First-principles data

PET-MAD-S 1.6 (machine-learned potential) gives In2GaSb3 (space group Imm2, orthorhombic) a lowest optical phonon at the zone centre (negative if imaginary) of 48.14 cm⁻¹. LDA predicts that InGaAs2 (space group P-4m2) (on the lattice of InGaP2) has a hole mass (harmonic mean over directions) of 0.087 m_e. PBEsol gives In3Ga2P5 (space group R3m, rhombohedral) (-4.5% (0001) biaxial strain) a computed smallest direct gap of 0.586 eV. PBE predicts that GaAl2Sb2As (space group Imm2, orthorhombic) has a formation energy of -0.23 eV per atom. PBE gives MgMnGa2As2 (space group Pnma, orthorhombic) a net magnetic moment of 0.00 μB per atom. revPBE predicts that an atomically thin sheet of GeBiSbTe4 (ε_biax = +1% in plane) has a mean electron effective mass of 0.10 electron masses. r2SCAN gives Ba3Hf2TiO9 (space group P4/mmm, tetragonal) (remark: doubtful) a hole mass (harmonic mean over directions) of 1.281 m_e. PBEsol gives In2Ga3AlP6 (space group Cm, monoclinic) (+1.6% biaxial strain parallel to (100), zero out-of-plane strain) a mean electron effective mass of 0.12 electron masses. SevenNet-l3i5 (machine-learned potential) predicts that BiNbSb2O10 (space group Pm, monoclinic) has a lowest optical phonon at the zone centre (negative if imaginary) of -116.3 cm⁻¹. PBEsol gives InSc3O6 (space group Cm) (+1.2% biaxial strain in the (010) plane) a mean electron effective mass of 0.58 electron masses. PBEsol predicts that CdZnTe2 (space group P-4m2, tetragonal) (-2.4% (110) biaxial strain) (remark: without LO-TO splitting) has a highest zone-center phonon frequency of 179 cm⁻¹. PBE predicts that ScCuS2 (space group P3m1, trigonal) (at 3 GPa) has a volume of 17.8 Å³ per atom. Measurements on ScCuS2 (P3m1) at ambient pressure find a volume of 18.40 Å³/atom (diffraction). PBE+U predicts that KCu2NiF7 (space group C2/c, monoclinic) has a lattice constant a of 12.81 Å, a lattice constant b of 7.696 Å, a lattice constant c of 6.988 Å and a β of the conventional cell of 120.4 °. PBE predicts that BaCaZr2O6 (space group Fm-3m, cubic) has a mean electron effective mass of 0.51 electron masses. LDA gives NbMo (space group Cmmm, orthorhombic) (-3% biaxial strain parallel to (001), zero out-of-plane strain) (remark: doubtful: differences from other cells or methods may come from unequal k-meshes, smearings or other settings) a lowest optical phonon at the zone centre (negative if imaginary) of 197.9 cm⁻¹. PBEsol predicts that Al2PSb (space group R3m) (-2% biaxial strain in the (0001) plane) has a strain normal to the (0001) plane of 1.104 %. PBE+U predicts that RbNaMnO3 (space group Cmcm, orthorhombic) has a net magnetic moment of 0.00 μB per atom. HSE06 gives an atomically thin sheet of VSSe (remark: doubtful: the run may have ended in a false, metastable or unconverged electronic or spin state) a largest spin moment on one atom of 1.268 μB. GFN1-xTB (tight binding) gives NbMo3S7Se (space group Pm, monoclinic) (-3% (001) biaxial strain) (remark: doubtful: it relaxed to a cell whose proportions differ from the given one's by over 8%) a volume of 16.6 Å³ per atom. GLLB-SC gives In2AlAs3 (space group I-4m2, tetragonal) a hole mass (harmonic mean over directions) of 0.093 m_e. PBE gives LaAlO3 (lanthanum aluminate) (space group I4/mcm, tetragonal) (uniaxial strain ε = -3% along [001]) a mean transverse strain of 0.903 %. PET-OMat-S (machine-learned potential) gives CdHgZnSe3 (space group P3m1, trigonal) an elastic constant C44 of 16.00 GPa, a Poisson's ratio (Hill average) of 0.329, a longitudinal speed of sound in a polycrystal of 3.382 km/s, a transverse speed of sound in a polycrystal of 1.707 km/s and an elastic Debye temperature of 187.6 K. WC gives Ti3Sn (space group Pm-3m, cubic) a bulk modulus of 124 GPa. PBEsol gives NbW2Mo (space group P2/m, monoclinic) a volume of 16.0 Å³ per atom.